First-principles data

compound  space group  case  method  remark  result  experiment
GeSi4C5  P3m1  -  GFN1-xTB (tight binding)  -  computed smallest direct gap 3.070 eV  -
Ge8SSe7  Cm  uniaxially strained by -0.75% along [010]  HSE06@PBE  -  computed band gap 1.3 eV  -
AlGa3O6  R3  -  MACE-MPA-0 (machine-learned potential)  -  formation energy -2.3 eV per atom  -
Ga3InS4  P3m1  -  DFT (r2SCAN)  -  computed smallest direct gap 1.735 eV  -
Pd4ZrSrAs2  R-3m  pressure: 2 GPa  DFT (PBE)  -  density of states within about 0.2 eV of the Fermi level 0.181 states/eV per atom  -
Pt3Ga2Sn2  Cm  -  SevenNet-l3i5 (machine-learned potential)  -  lowest optical phonon at the zone centre (negative if imaginary) 49.74 cm⁻¹  -
TiZrC2  R-3m  -  optB86b-vdW  -  volume 12 Å³ per atom  -
AlAgB4C4  P2/m  uniaxially strained by +1% along [001]  DFT (PBE)  -  volume 10 Å³ per atom  -
Hg3S2Te  C2  C2-ordered, unlike-pair fraction 27%  PBEsol0  -  computed band gap 1.8 eV  -
MoCrO6  Imma  pressure: 4.5 GPa  CHGNet 0.3.0 (machine-learned potential)  -  volume 14 Å³ per atom  -
Ge3Si3N8  C2  (100) plane strained biaxially by -1%  DFT (PBEsol)  doubtful  hole mass (harmonic mean over directions) 1.335 m_e  -
TaBaO3  Pm-3m  -  DFT (PBEsol)  -  volume 14 Å³ per atom  -
CdMgO2  P3m1  -  AM05  -  formation energy -1.8 eV per atom  -
MoS2  -  freestanding sheet, uniaxial strain of +1% in the sheet plane, transverse to the shortest primitive vector  DFT (PBE)  -  ionization energy 5.9 eV  -
B2 WTa  -  -  DFT (PBE)  -  density of states within about 0.2 eV of the Fermi level 0.739 states/eV per atom; mean Fermi velocity 6.681 10⁵ m/s; shear modulus (Hill average) 77.50 GPa; Young's modulus (Hill average) 210.4 GPa; elastic constant C11 360.6 GPa; elastic constant C12 188.9 GPa  -
Ni2KF6  C2/c  -  PBE+U  -  formation energy -2.3 eV per atom  -
defect chalcopyrite HgGa2Te4  I-4  -  r2SCAN+rVV10  -  formation energy -0.3 eV per atom  -
HfZrMo4N6  C2/m  -  DFT (LDA)  -  density of states within about 0.4 eV of the Fermi level 0.498 states/eV per atom  -
SnGeSeTe  P4/mmm  -  PET-MAD-S 1.6 (machine-learned potential)  -  formation energy -0.2 eV per atom  -
Ni4PdFe3Mn2  P4mm  uniaxially strained by +1.5% along [110]  DFT (PBE)  -  magnetic moment 1.9 μB per atom  -
antiperovskite Cr3GaN  Pm-3m  -3.6% biaxial strain in the (001) plane  SevenNet-0 (machine-learned potential)  without LO-TO splitting  highest zone-center phonon 725 cm⁻¹  -
SiO2  Pna2_1  -  BKS (force field)  doubtful  volume 15 Å³ per atom  SiO2 (P3121): volume 12.62 Å³/atom (diffraction)
Pb2P2S7  C2  uniaxially strained by -0.5% along [001]  HSE06@PBE  -  computed band gap 2.4 eV  -
Hf2Ba2Se3Te3  P-6m2  pressure: 2 GPa  DFT (LDA)  -  volume 28 Å³ per atom  -